With PET-OMat-S (machine-learned potential), we obtain for Hf3CN2 (space group Immm, orthorhombic) a cell volume per atom of 12.0 Å3/atom.
With PBE+D3(BJ), we obtain for AlBN2 (space group P-3m1) (at 3 GPa) a cell volume per atom of 11.2 Å3/atom.
Calculations on Cd2Hg2S3Se (space group Cm) with SevenNet-l3i5 (machine-learned potential) yield a cell volume per atom of 27.6 Å3/atom.
Calculations on TaNb2CN2 (space group C2/m, monoclinic) with MACE-MPA-0 (machine-learned potential) yield a cell volume per atom of 11.1 Å3/atom.
Calculations on Co10B4CTe (space group I422) with GGA-PBE yield a cell volume per atom of 9.4 Å3/atom.
With BLYP, we obtain for Ti2PtNiSi2 (space group Pmn2_1, orthorhombic) ((010)-plane biaxial strain: -0.75%) a cell volume per atom of 14.7 Å3/atom.
With GGA-PBEsol, we obtain for InAlAs2 (space group P3m1) (+2.4% uniaxial strain along [0001]) a cell volume per atom of 25.8 Å3/atom.
With PET-OMAD-S (machine-learned potential), we obtain for Y3AlO6 (space group Cm, monoclinic) ((001)-plane biaxial strain: -2.4%) a cell volume per atom of 13.4 Å3/atom.
Calculations on Cd3S2Te (space group P3m1, trigonal) with Stillinger-Weber (force field) yield a cell volume per atom of 27.6 Å3/atom.
With GGA-PBEsol, we obtain for NbP (space group I41md) a cell volume per atom of 15.6 Å3/atom.
Calculations on CsCl-type LiAu with DFT-LDA yield a cell volume per atom of 13.9 Å3/atom.
With MACE-MPA-0 (machine-learned potential), we obtain for ilmenite NaNbO3 a cell volume per atom of 13.5 Å3/atom. Experiment gives it a volume of 12.83 Å³/atom (diffraction).